DFT results

Formula & Space group & Case & Functional & Remark & V/N [Å³ per atom] & measured \\
\hline
rhombohedral CaOsF₆ & R3̄m, #166 & - & PBEsol & - & 12.5 & - \\
rhombohedral NiFe₂TiO₆ & R3, #146 & - & HSE06 & - & 9.7 & - \\
half-Heusler LiInSn & - & - & MACE-MPA-0 (machine-learned potential) & - & 25.8 & volume = 24.80 Å³/atom (diffraction) \\
triclinic C₉H₆FeO₈ & P1̄, #2 & pressure: 1 GPa & PET-MAD-S 1.6+D3(BJ) (machine-learned potential) & - & 10.7 & C9H6FeO8 (P-1) at ambient pressure: volume = 11.81 Å³/atom (100 K, diffraction) \\
trigonal ordered Mg₀.₂₅Cd₀.₂₅Hg₀.₅Te & P3m1, #156 & - & HSE06 & - & 35.0 & - \\
tetragonal ordered Hf₀.₅Zr₀.₅IrCoTl & P4̄m2, #115 & - & HSE06 & - & 17.0 & - \\
In5Ga3Te4Se4 & P3m1 & -1% biaxial strain in the (0001) plane & r2SCAN+D3(BJ) & - & 30.3 & - \\
Pd2NiSi4 & C2/m & +0.8% uniaxial strain along [100] & PBEsol & doubtful: it relaxed to a cell whose proportions differ from the given one's by over 8% & 14.6 & - \\
tetragonal CoPtNi₃Al₅ & I4/mmm, #139 & - & r²SCAN & - & 12.3 & - \\
CoPt7 & Fm-3m & no spin & r²SCAN & - & 14.7 & - \\
monoclinic W₃Hf₂Ta₃C₈ & P2/m, #10 & - & PBEsol & - & 10.9 & - \\
WOBr2I2 & P-1 & P-1 order with 57% unlike pairs & rev-vdW-DF2 & - & 28.7 & - \\
Pt2ZnGe2 & P-3m1 & at 8 GPa & r2SCAN+SOC & - & 15.9 & - \\
Sr4Ti3O10 & I4/mmm & at 9 GPa & r²SCAN & - & 12.1 & - \\
trigonal SnZnSe₂ & P3m1, #156 & pressure: 4 GPa & PET-OMAD-S+D3(BJ) (machine-learned potential) & - & 23.2 & - \\
PbH3Cl & Cmc21 & - & r2SCAN+D3(BJ) & - & 18.0 & - \\